Computed values

| Compound | Symmetry | Case | Method | Remark | Result | measured |
|---|---|---|---|---|---|---|
| Ga4Sn | C2/m, no. 12 | - | r²SCAN | - | formation energy per atom 0.10 eV per atom | - |
| ZnSnS3 | R-3, no. 148 | - | r²SCAN | - | mass per unit volume 4.211 g/cc; avg. NN distance r_NN 2.327 Å; a 6.381 Å; c 18.80 Å; mean distance d_avg of the 4 nearest atoms from the S site 2.732 Å | - |
| Heusler Co2MnGa | Fm-3m | +0.8% uniaxial strain along [110] | MACE-MPA-0 (machine-learned potential) | - | strain energy 0.576 meV atom⁻¹; tension-positive uniaxial stress 1.953 GPa | - |
| tetragonal lanthanum orthovanadate | I41/amd, no. 141 | - | SOGGA11-X | - | mean atomic volume 15.3 A^3/atom | LaVO4 (P21/c): volume 13.90 Å³/atom (293 K, diffraction) |
| wurtzite zinc(II) sulfide | - | +1.5% uniaxial strain along [1-100] | r²SCAN | - | a 3.842 Å; c 6.226 Å; mass per unit volume 4.108 g/cc; avg. NN distance r_NN 2.337 Å; minimum first-shell coordination distance d_min of Zn 2.337 Å; maximum distance from Zn to its first-shell neighbors 2.343 Å | unstrained ZnS (wurtzite 2H, P63mc): density 4.09 g/cm³ (X-ray density); unstrained ZnS (wurtzite, P63mc): a = 3.85, c = 6.29 Å |
| MnCuAl | P4/nmm | - | r²SCAN | without LO-TO splitting | highest Γ-point phonon frequency 359 cm-1 | - |
| AlTe | R3m | - | PET-OMat-S+D3(BJ) (machine-learned potential) | - | mean atomic volume 30.3 A^3/atom | - |
| ordered TaW0.5Mo0.5P2 | Pmm2, no. 25 | - | r²SCAN | - | average DOS within approximately ±0.2 eV of the Fermi level 0.368 states/eV per atom | - |
| L21 TiCu2Al | - | +2% biaxial strain in the (110) plane | PBEsol | - | lowest zone-center optical phonon frequency (negative if imaginary) 123.1 cm-1 | - |
| disodium diselenide | P63/mmc, no. 194 | on the lattice of NaS | r²SCAN | - | average DOS within approximately ±0.4 eV of the Fermi level 0.359 states/eV per atom | - |
| KHF2 | R-3m | - | DD-RSH-CAM | - | calculated energy gap 13.93 eV | - |
| Sr3Cu2O5 | Immm, no. 71 | - | HISS | - | mean atomic volume 13.8 A^3/atom | - |
| ordered Zn2PbSe2Te0.5S0.5 | Cm, no. 8 | - | PBEsol | - | calculated lowest direct bandgap 1.269 eV | - |
| Zr2As | I4/mmm, no. 139 | - | PET-OMat-S (machine-learned potential) | - | G_VRH 58.96 GPa; Young's modulus E in the Hill approximation 152.0 GPa; elastic stiffness c11 181.0 GPa; elastic stiffness c12 110.2 GPa; elastic stiffness c13 68.59 GPa; elastic stiffness c33 224.0 GPa | - |
| ordered SrGa1.5Al0.5 | P-6m2, no. 187 | - | r2SCAN+SOC | doubtful | average DOS within approximately ±0.2 eV of the Fermi level 0.380 states/eV per atom | - |
| chalcopyrite zinc germanium diphosphide | I-42d, no. 122 | +1.12% shear strain between [100] and [001] | r²SCAN | - | strain energy 0.554 meV atom⁻¹; shear stress 0.797 GPa | - |
| Ti2N2O | I4/mmm, no. 139 | on the lattice of Zr2N2O | CAM-B3LYP | - | calculated energy gap 4.72 eV | - |
| ordered Sn0.2Si0.2Ge0.6 | C2/m, no. 12 | - | PET-OMAD-S (machine-learned potential) | - | formation energy per atom 0.04 eV per atom | - |
| α-dimagnesium tricarbide | - | -3.6% biaxial strain in the (001) plane | r²SCAN | - | strain energy 20.46 meV atom⁻¹; mean in-plane stress σ_∥ (positive = tensile) -7.107 GPa | - |
| ordered In0.5Ga0.5AsO4 | Immm, no. 71 | - | MACE-MPA-0 (machine-learned potential) | - | incompressibility 170 GPa | - |
| Cd6S5Te | Cm, no. 8 | - | Stillinger-Weber (force field) | - | incompressibility 58 GPa | - |
| zinc-blende GaN | F-43m | at 6 GPa | r²SCAN | - | G_VRH 114.8 GPa; Young's modulus E in the Hill approximation 293.7 GPa; elastic stiffness c11 308.2 GPa; elastic stiffness c12 179.3 GPa; elastic stiffness c44 168.7 GPa | GaN (F-43m): Young's modulus 293 GPa (film, Berkovich nanoindentation), C12 149 GPa (film, 515 nm, 295 K, surface Brillouin scattering), C44 157.7 GPa (film, 515 nm, 295 K, surface Brillouin scattering); GaN (F-43m) at ambient pressure: C11 285 GPa (4.7 K, picosecond acoustics); GaN (wurtzite, P63mc) at ambient pressure: shear modulus 121 GPa (single crystal, indentation) |
| Cs2AuSb | Cmcm, no. 63 | - | PBEsol | - | m_e* 0.49 m₀ | - |
| LaFBrI | R3m, no. 160 | - | vdW-DF-C09 | - | calculated lowest direct bandgap 2.827 eV | - |
| K4SSe | R-3m | - | r²SCAN | - | mean atomic volume 35.8 A^3/atom | - |
| ordered Mg0.5Cd0.25Hg0.25Se | Pm, no. 6 | +1% biaxial strain in the (100) plane | DD-RSH-CAM | - | calculated energy gap 2.29 eV | - |
| ordered Sc0.25Ga0.5Al0.25N | P3m1, no. 156 | -4.5% biaxial strain in the (0001) plane | OFR2 | - | strain energy 59.64 meV atom⁻¹; mean in-plane stress σ_∥ (positive = tensile) -18.81 GPa | - |
| TiNbVW | F-43m | at 6 GPa | AM05 | - | lowest zone-center optical phonon frequency (negative if imaginary) 181.1 cm-1 | - |
| IrPt4 | I4/m, no. 87 | - | MS-PBEl | - | calculated energy gap 0.00 eV | - |
| Al7As2Sb5 | R3m, no. 160 | - | PBEsol | - | incompressibility 57 GPa | - |
| CaCdF4 | I41/amd, no. 141 | - | r²SCAN | doubtful | reciprocal of the direction-averaged inverse hole effective mass 3.011 m₀ | - |
| ZrRuAuZn | I-4m2 | - | PBEsol | - | ρ_0λ averaged over transport directions 13.44 10⁻¹⁶ Ω m²; basal-plane resistivity scaling figure of merit (ρ_0λ) 33.08 10⁻¹⁶ Ω m²; ρλ figure of merit for c-axis transport 6.142 10⁻¹⁶ Ω m²; Poisson's ratio (Hill) 0.359; v_L (polycrystal) 4.634 km/s; S-wave velocity of the polycrystalline material 2.171 km/s | - |